Rb3NaBe2F8 (P-3m1): theory against experiment

Volume
- calculated, PBE: 16.14 Å³/atom
- calculated, HSE06: 15.62 Å³/atom
- calculated, r2SCAN: 15.09 Å³/atom
- measured: 15.75 Å³/atom (diffraction)

Lattice constant c
- calculated, r2SCAN: 7.452 Å
- measured: 7.556 Å (diffraction)

Lattice constant a
- calculated, r2SCAN: 5.722 Å
- measured: 5.805 Å (diffraction)